formula; space group; system; functional; remark; result; expt.
InAl2SbAs2; Imm2; -; LDA; doubtful: the gap is so narrow that the bands may be crossed or inverted; calculated direct band gap 0.138 eV; -
Mo4Se3S5; Cm; -1.2% biaxial strain in the (100) plane; r2SCAN+D3(BJ); -; calculated band gap 1.00 eV; -
ZrS2; -; 2D form; rSCAN; -; valence band maximum below the vacuum level 7.20 eV; -
willemite-II Si3N4; I-43d; -; PBE0; -; calculated direct band gap 6.479 eV; Si3N4 (c (cubic), Fd-3m): band gap = 4.8 eV
21R-SiC; -; -1.6% biaxial strain in the (0001) plane; GFN1-xTB (tight binding); -; hole effective mass mh* harmonically averaged over directions 1.078 m_e; unstrained SiC (alpha, wurtzite, P63mc): hole mass = 1 m_e (300 K)
wurtzite AlP; P63mc; on the lattice of GaP; PBE; -; "nearest-neighbor distance averaged over all atoms 2.380 Å; mean Al-site bond distance (CN = 4) 2.383 Å"; -
chalcopyrite CdSiAs2; I-42d; +1.5% biaxial strain in the (001) plane; PET-OMat-S+D3(BJ) (machine-learned potential); -; lowest optical phonon frequency at Γ (imaginary shown as negative) 40.66 cm-1; -
Zn4S3O; P3m1; +2% biaxial strain in the (0001) plane; r2SCAN+rVV10; doubtful: it includes the strain energy of another functional's geometry; elastic strain energy 5.344 meV per atom; -
TiNbWC3; P3m1; -; r2SCAN; -; enthalpy of formation -0.56 eV per atom; -
Al4Sb3N; P-43m; -; PET-OMat-S (machine-learned potential); -; V/N 23.5 Å3/atom; -
InGa2P3; Cm; -; PET-MAD-S 1.6+D3(BJ) (machine-learned potential); -; V/N 21.7 Å3/atom; -
Ge2SiN4; Cc; -4.5% biaxial strain in the (010) plane; optB86b-vdW; -; electron effective mass m* 0.34 m_e; -
HfZrTi2Si4; Pm; +3.6% biaxial strain in the (001) plane; PBEsol; -; V/N 16.5 Å3/atom; -
t-Se; -; -2% biaxial strain in the (0001) plane; PBE+D3(BJ); -; "lattice constant a 3.980 Å; c-axis length 5.192 Å; calculated density 5.524 g cm⁻³; nearest-neighbor distance averaged over all atoms 2.455 Å; min. Se–1NN distance 2.455 Å; maximum first-shell bond length around selenium 2.455 Å"; "unstrained Se (hexagonal-rhombohedral (grey, metallic), P3121): density = 4.82 g/cm³; unstrained Se (γ, A8, P3121): a = 4.366, c = 4.954 Å (298 K)"
WMoRu6; P-6m2; -3% biaxial strain in the (11-20) plane; MACE-MPA-0 (machine-learned potential); -; "elastic strain energy 55.20 meV per atom; avg. in-plane stress (+ = tension) -20.60 GPa"; -
Fe2CoPd5; P4/mmm; -; BLYP; -; net spin moment 1.20 μB/atom; -
BaPbTi2O6; P4/mmm; -; PBE; doubtful: it includes the strain energy of another functional's geometry; enthalpy of formation -2.67 eV per atom; -
wurtzite InP; P6_3mc; +3.6% uniaxial strain along [0001], other dimensions held; GW (G0W0 from LDA); -; calculated direct band gap 0.912 eV; InP (P63mc): band gap = 1.42 eV (nanostructure, 300 K, photoluminescence)
RhCo2Ag; P3m1; -; revPBE; -; net spin moment 0.98 μB/atom; -
Mg2AsCl; P3m1; -2.4% biaxial strain in the (0001) plane; HSE06@PBE; -; calculated band gap 1.79 eV; -
hexagonal La2O3; P-3m1; +2% uniaxial strain along [1-100]; PBE; -; "elastic strain energy 1.335 meV per atom; axial stress under uniaxial loading (tensile positive) 1.271 GPa"; -
K3Au3Sb2; R-3m; -; PBE; -; "calculated density 6.295 g cm⁻³; nearest-neighbor distance averaged over all atoms 3.066 Å; lattice constant a 6.319 Å; c-axis length 21.78 Å; mean first-shell distance at the K site 3.846 Å"; a = 6.198, c = 21.52 Å (diffraction)
CoNi3; Cmmm; -1% biaxial strain in the (001) plane; vdW-DF-cx; -; calculated band gap 0.00 eV; -
bcc Au; -; -; PBE; -; V/N 18.0 Å3/atom; Au (Fm-3m): volume = 16.96 Å³/atom (diffraction)
SnCdO2; -; sheet; PBEsol; doubtful; valence band maximum below the vacuum level 3.64 eV; -
MgAl2SiO6; P-3m1; +3% biaxial strain in the (0001) plane; PBEsol+D3(BJ); -; electron effective mass m* 0.42 m_e; -
Sn3S2Se4; C2/m; +1% biaxial strain in the (100) plane; optB88-vdW; -; V/N 26.8 Å3/atom; -
WCr3O8; Pm; -; PBE; -; "D(E) averaged from about 0.4 eV below to about 0.4 eV above EF 0.326 states/eV per atom; spin polarization P close to the Fermi level 76.69 %; largest on-site spin moment 2.131 μB"; -
HfWN2; P-3m1; +0.5% biaxial strain in the (10-10) plane; SevenNet-l3i5 (machine-learned potential); -; "elastic strain energy 0.935 meV per atom; avg. in-plane stress (+ = tension) 2.655 GPa"; -
Si2CGe; Pmm2; -; r2SCAN; -; D(E) averaged from about 0.2 eV below to about 0.2 eV above EF 0.065 states/eV per atom; -
CdZnSe2; P3m1; at 4 GPa; PBE0@PBE; -; calculated direct band gap 2.515 eV; CdZnSe2 (alloy, F-43m) at ambient pressure: band gap = 2.1 eV (experimental value quoted from Adachi's 2009 compilation)
BaCdMn2O6; P-6m2; -; r2SCAN; doubtful: it includes the strain energy of another functional's geometry; enthalpy of formation -1.99 eV per atom; -